First-principles data

formula & symmetry & theory & ΔEf [eV per atom] & expt. \\
\hline
orthorhombic Ag2SO4 & Fddd & r2SCAN+D4 & -1.01 & formation enthalpy = -715 kJ/mol, or -1.06 eV/atom (orthorhombic, 298 K) \\
CdCl2-type NiI2 & - & DFT-r2SCAN & -0.35 & formation enthalpy = -22.4 kcal/mol, or -0.324 eV/atom (298 K) \\
tetragonal BaWO4 & - & SCAN & -2.88 & formation enthalpy = -407.7 kcal/mol (298 K) \\
RhSi & P21/c & HSEsol & -1.08 & RhSi (P213): formation enthalpy = -122.17 kJ/mol \\
NaInO2 & R-3m & DFT-PBE & -1.62 & - \\
NbIr & P4/mmm & vdW-DF3-opt2 & -0.55 & - \\
Cr2(SO4)3 & R-3 & r2SCAN+U & -1.79 & formation enthalpy = -1.775 eV/atom (298 K) \\
tetragonal Ta5Si3 & - & vdW-DF3-opt2 & -0.60 & formation enthalpy = -76 kcal/mol (298 K) \\
defect chalcopyrite ZnIn2Te4 & - & vdW-DF2 & -0.40 & - \\
ThSi2-type BaGe2 & I41/amd & optB88-vdW & -0.58 & - \\
BaGd2ZnO5 & Pnma & RPBE & -2.63 & - \\
LuAu2 & I4/mmm & BEEF-vdW, with its ensemble's spread & -0.81 & - \\
Lu2O3 & Ia-3 & MS2 & -3.58 & formation enthalpy = -1878.2 kJ/mol (cubic, 298 K) \\
chalcopyrite CdSnP2 & I-42d & HSE06, corrected for spin-orbit coupling & -0.16 & formation enthalpy = -89.8 kJ/mol \\
LaIr2 & Fd-3m & r2SCAN, corrected for spin-orbit coupling & -0.78 & - \\
Cs2Cd3Te4 & Ibam & DFT-PBE & -0.73 & - \\
Ba3InS4Cl & I4/mcm & r2SCANh & -2.15 & - \\
double perovskite Sr2YbNbO6 & - & DFT-PBEsol & -3.04 & - \\
Gd(NO3)(OH)2 & P21 & DFT-PBE & -1.49 & - \\
CrB-type HfPt & - & PET-OMATPES (a learned potential that was trained on r2SCAN), at its own relaxed structure and not DFT's & -1.24 & formation enthalpy = -226 kJ/mol (experimental value quoted from Gachon et al.) \\
alpha-Sr3(PO4)2 & R-3m & DFT-r2SCAN & -3.16 & formation enthalpy = -985.4 kcal/mol (298 K) \\
FeBr2 & P-3m1 & OFR2 & -0.52 & formation enthalpy = -60.02 kcal/mol (298 K) \\
Hg3AsS4Cl & P63mc & DFT-r2SCAN & -0.33 & - \\
Co2Al5 & P63/mmc & revTPSS & -0.43 & formation enthalpy = -70 kcal/mol, or -0.434 eV/atom (298 K) \\
Ni3Ti-type ZrPd3 & - & DFT-PBEsol & -0.87 & formation enthalpy = -337.6 kJ/mol (powder, direct synthesis calorimetry) \\
defect chalcopyrite CdIn2Te4 & I-4 & r2SCAN+rVV10 & -0.47 & - \\
ZrAu2 & I4/mmm & RPBE & -0.58 & - \\
Li2SO4·H2O & P21 & vdW-DF3-opt2 & -1.73 & formation enthalpy = -1730 kJ/mol for Li2SO4(H2O) (monoclinic, 298 K) \\
defect chalcopyrite HgGa2Se4 & I-4 & optB86b-vdW & -0.47 & - \\
cubic NaClO3 & - & DFT-HSE06 & -0.64 & formation enthalpy = -0.7583 eV/atom (cubic) \\
β-PbF2 & - & LAK & -2.76 & formation enthalpy = -675.99 kJ/mol (β, 298.15 K) \\
BN & F-43m & vdW-DF2 & -1.12 & formation enthalpy = -266.8 kJ/mol (cubic (c-BN), 298 K, fluorine combustion calorimetry) \\